DFT results

Within PBE0@PBE, sodium hexafluorophosphate(001) surface (Fm-3m, #225) (d_slab = 11.7 Å) is found to have an E_vac − E_VBM of 11.65 eV.

In experiments on FeAsS (P21/c), a = 5.761, b = 5.684, c = 5.767 Å (single crystal, 298 K, single-crystal X-ray diffraction, on the paper's own axes). arsenopyrite iron arsenide sulfide was studied in GGA-PBEsol, where its a-axis length equals 5.656 angstrom, its length of lattice vector b equals 5.587 angstrom and its lattice parameter c equals 5.678 angstrom.

A neutral Ge vacancy (site 2 of 2) in Si2CGe (P3m1) (32-atom cell, from the pure elements) was studied in BLYP (remark: doubtful: it includes the strain energy of another functional's geometry), where its formation energy equals -3.14 eV.

Within MACE-MPA-0 (machine-learned potential), a neutral native phosphorus interstitial (P_i) in AlIn3P4 (P-43m, #215) (32 atoms per supercell, pure elements as reference) is found to have a formation energy of 2.24 eV.

Within DFT-LDA, yttrium dodecaboride(001) surface (Fm-3m, #225) (d_slab = 11.2 Å) (remark: doubtful: it includes the strain energy of another functional's geometry) is found to have a surface energy σ of 3.90 J/m^2.

Cadmium replacing mercury (Cd_Hg) (next to 1 S and 3 Te) in Hg2STe (P3m1, #156) (sublattice concentration 1/18) was studied in GGA-PBEsol, where its ΔE_sub equals -0.57 eV.

A sheet of stannous sulfide was studied in GGA-PBE, where its calculated bandgap equals 1.37 eV.

Within GGA-PBEsol, B1 indium mononitride(001) surface (d_slab = 9.3 Å) is found to have a surface energy σ of 0.93 J/m^2.